First-principles data

Crystal & Symmetry & System & Functional & Remark & Result & experiment \\
\hline
ilmenite-type magnesium metagermanate & - & - & DFT (LDA) & doubtful: it includes the strain energy of another functional's geometry & relative energy vs. the P4mm polymorph -325.0 meV/atom & - \\
NaF5 & I41/amd, no. 141 & - & DFT-r2SCAN & - & heat of formation -0.88 eV per atom & - \\
GaRh6Mo & P4/mmm, no. 123 & +2.4% axial strain along [100] at fixed cross-section & DFT-PBEsol & - & density of states within about 0.2 eV of the Fermi energy 0.706 states/eV per atom; energy relative to the unstrained structure 11.15 meV/atom; tension-positive uniaxial stress 10.38 GPa & - \\
β-moly disilicide & P6222, no. 180 & - & DFT-r2SCAN & - & photon energy at which the absorption coefficient reaches 10 μm⁻¹ 1.330 eV; 589 nm reflectivity 55.08 %; refractive index at 589 nm 5.486; refractive index at 193 nm 2.530; extinction coefficient κ (λ = 193 nm) 3.679 & MoSi2 (C11b, I4/mmm): refractive index 5.212 (single crystal, at 1239.8 nm, along c, ellipsometry) \\
tantalum(V) oxide & Pnma, no. 62 & - & optB88-vdW & - & calculated bandgap energy 2.74 eV & Ta2O5 (orthorhombic): band gap 4.1 eV \\
RhMnAs & P-62m, no. 189 & parallel spin configuration & DFT (LDA) & - & density of states within about 0.2 eV of the Fermi energy 0.506 states/eV per atom; electron spin polarization in an energy window around E_F -67.86 %; maximum local spin moment 3.166 μB & RhMnAs (P-62m): ordered moment 3.55 μB (for Mn, roughly, at 6 K, by neutron diffraction) \\
Hg4ZnBeS2Se4 & Cm, no. 8 & - & DFT-HSE06 & - & cell volume per atom 24.6 Å^3/atom & - \\
RuNbSr8O12 & R-3, no. 148 & - & MACE-MPA-0 (machine-learned potential) & - & lowest zone-center optical phonon frequency (negative if imaginary) 77.32 cm^-1 & - \\
Mg5CaSe6 & C2/m, no. 12 & +0.8% equibiaxial strain in (100) & DFT-HSE06 & - & average electron effective mass 0.34 m_e & - \\
PdCo & R-3m, no. 166 & 10 GPa & r²SCAN+SOC & - & density of states within about 0.2 eV of the Fermi energy 0.986 states/eV per atom; maximum local spin moment 2.051 μB; max. abs. orbital moment on a single atom 0.094 μB & PdCo (phase not stated) at ambient pressure: ordered moment 2 μB (for Co, neutron diffraction) \\
SnHg2S2Te & I4/mmm, no. 139 & 4.5 GPa & DFT-PBEsol & - & cell volume per atom 22.5 Å^3/atom & - \\
lead borophosphate & P3121, no. 152 & 3 GPa & DFT-HSE06 & - & calculated smallest direct gap 6.257 eV & - \\
Cu2Y2Zn & P4/mbm, no. 127 & - & DFT-HSE06 & doubtful & density of states within about 0.2 eV of the Fermi energy 0.668 states/eV per atom & - \\
WScB2 & Amm2, no. 38 & - & RPA@r²SCAN & - & heat of formation -0.55 eV per atom & - \\
Zn2SbV3O8 & R-3m, no. 166 & - & PET-OMat-S (machine-learned potential) & not the ground state & shear modulus (VRH average) 57.40 GPa; Hill Young's modulus E_H 151.4 GPa; c11 210.1 GPa; c12 106.7 GPa; c13 95.00 GPa; c33 241.7 GPa & - \\
Cs3Tl2GaO6 & C2/m & -0.75% biaxial strain in the (010) plane & HLE16 & doubtful & hole conductivity effective mass (directional harmonic mean) 2.509 m_e & - \\
boron monophosphide & P42/mnm, no. 136 & - & DFT-HSE06 & - & lattice constant a 5.530 Å; lattice constant c 3.187 Å; D_calc 2.847 g cm⁻³; average distance from each atom to its closest neighbor 1.938 Å & BP (zincblende, F-43m): density 2.94 g/cm³ \\
CoSr2N2O8 & C2/m, no. 12 & 8 GPa & DFT-r2SCAN & doubtful: differences from other cells or methods may come from unequal k-meshes, smearings or other settings & maximum local spin moment 1.014 μB & - \\
ordered Zn2PCl0.5I0.5 & R-3m, no. 166 & - & DFT-HSE06 & - & calculated bandgap energy 0.00 eV & - \\
ordered Sn0.5Ge0.5InP2 & Fmm2, no. 42 & +3% equibiaxial strain in (001) & DFT-r2SCAN & - & longest center-to-vertex distance in the Ge coordination polyhedron 2.377 Å; strain perpendicular to the (001) plane -4.574 % & - \\
CuLaO3 & R-3c, no. 167 & -3% axial strain along [0001] at fixed cross-section & DFT-HSE06 & - & calculated bandgap energy 0.00 eV & - \\
C18H10I2O2S2 & P21/c, no. 14 & - & rVV10 & - & calculated smallest direct gap 1.143 eV & - \\
Pb2FeNbO6 & Fm-3m & +2.4% uniaxial strain along [110], other dimensions held & DFT-HSE06 & not the ground state & maximum local spin moment 4.247 μB; energy relative to the unstrained structure 5.904 meV/atom; tension-positive uniaxial stress 6.427 GPa & unstrained PbFe0.5Nb0.5O3 (alloy, rhombohedral perovskite, R3): ordered moment 0.8 μB (polycrystal, for Fe, 77 K, neutron diffraction) \\
InZr2Hf & P4/mmm, no. 123 & - & DFT-r2SCAN & - & c33 153.9 GPa; c44 82.48 GPa; Poisson's ratio (Voigt–Reuss–Hill average) 0.263; longitudinal acoustic velocity (polycrystalline average) 4.499 km s⁻¹; transverse acoustic velocity v_T in polycrystalline form 2.551 km s⁻¹; Θ_D (elastic) 301.4 K & - \\
GaAu2Mg2 & Immm, no. 71 & - & DFT-PBEsol & - & heat of formation -0.45 eV per atom & - \\
CoMnYGe2 & I-4m2, no. 119 & - & PBEsol+SOC & - & density of states within about 0.2 eV of the Fermi energy 0.973 states/eV per atom; maximum local spin moment 2.311 μB; max. abs. orbital moment on a single atom 0.015 μB & - \\
wurtzite zinc telluride & - & - & AM05 & - & average electron effective mass 0.08 m_e & ZnTe (F-43m): electron mass 0.12 m_e (weighted average over directions) \\
L12 Pt3Cr & - & +1.5% equibiaxial strain in (110) & CHGNet 0.3.0 (machine-learned potential) & - & cell volume per atom 15.2 Å^3/atom & unstrained Pt3Cr (Pm-3m): volume 14.52 Å³/atom (diffraction) \\
ZnRuLaSr3O8 & Amm2, no. 38 & +0.8% equibiaxial strain in (100) & DFT-r2SCAN & - & maximum local spin moment 2.013 μB; energy relative to the unstrained structure 1.048 meV/atom; mean in-plane stress σ_∥ (positive = tensile) 1.675 GPa & - \\
Al4CuCoTi2 & R-3m, no. 166 & -0.5% equibiaxial strain in (11-20) & EAM (force field) & - & energy relative to the unstrained structure 0.215 meV/atom; mean in-plane stress σ_∥ (positive = tensile) -0.397 GPa & - \\
ordered Sn1.25Si0.75Pb & P3m1, no. 156 & - & DFT-PBEsol & - & density of states within about 0.4 eV of the Fermi energy 0.254 states/eV per atom & - \\
MnBa2SO6 & P4/mmm, no. 123 & - & MACE-MPA-0 (machine-learned potential) & not the ground state & bulk modulus B_0 107 GPa & - \\